DFT results

We ran r²SCAN on CoNi2In (P4/mmm) and found that its density of states within about 0.2 eV of the Fermi level is 0.799 states/eV per atom, its mean Fermi velocity is 3.451 10⁵ m/s, its spin polarisation near the Fermi level is -49.31 % and its largest spin moment on one atom is 2.084 μB.

When orthorhombic CSi4 (#44) ((001) plane strained biaxially by +1.5%) is calculated with GFN1-xTB (tight binding) (remark: doubtful: the k-mesh, or the interpolation on it, may be too coarse), the density of states within about 0.2 eV of the Fermi level is 0.050 states/eV per atom.

When monoclinic PdTaTe4 (#8) ((100) plane strained biaxially by +0.5%) is calculated with rev-vdW-DF2, the density of states within about 0.2 eV of the Fermi level is 0.542 states/eV per atom, the energy relative to the unstrained cell is 0.362 meV/atom and the mean in-plane stress, positive in tension is 0.483 GPa.

When orthorhombic B2Pt3 (#74) is calculated with GGA-PBEsol, the density of states within about 0.2 eV of the Fermi level is 0.381 states/eV per atom.

When Nb7Ge (Pm-3) is calculated with GGA-PBEsol, the density of states within about 0.2 eV of the Fermi level is 0.877 states/eV per atom, the shear modulus (Hill average) is 71.23 GPa, the Young's modulus (Hill average) is 189.3 GPa, the elastic constant C11 is 283.3 GPa, the elastic constant C12 is 134.6 GPa and the elastic constant C44 is 69.22 GPa.

We ran r2SCAN+rVV10+SOC on tetragonal PPd6Te2 (#107) and found that its density of states within about 0.2 eV of the Fermi level is 0.568 states/eV per atom.

When orthorhombic AlHf2Zn (#47) is calculated with GAM, the density of states within about 0.2 eV of the Fermi level is 0.699 states/eV per atom, the mean Fermi velocity is 3.428 10⁵ m/s, the shear modulus (Hill average) is 63.19 GPa, the Young's modulus (Hill average) is 160.4 GPa, the Poisson's ratio (Hill average) is 0.269 and the longitudinal speed of sound in a polycrystal is 4.447 km/s.

We ran GGA-PBEsol on monoclinic InMgZn (#12) and found that its density of states within about 0.2 eV of the Fermi level is 0.354 states/eV per atom.

When tetragonal CSSc2 (#115) is calculated with rVV10, the density of states within about 0.2 eV of the Fermi level is 0.141 states/eV per atom.

We ran DFT-LDA on SrMoO3 (Imma) (+1.5% uniaxial strain along [001], other dimensions held) (remark: doubtful) and found that its density of states within about 0.2 eV of the Fermi level is 0.394 states/eV per atom.

As measured, Co (P63/mmc) has an ordered moment of 1.71 μB (powder, for Co). We ran PBEsol+SOC on hcp Co (P63/mmc) and found that its density of states within about 0.2 eV of the Fermi level is 0.861 states/eV per atom, its largest spin moment on one atom is 1.551 μB and its largest orbital moment on one atom, in size is 0.067 μB.

When monoclinic Ca2N2S (#15) (external pressure of 8 GPa) is calculated with SCAN, the density of states within about 0.2 eV of the Fermi level is 0.543 states/eV per atom.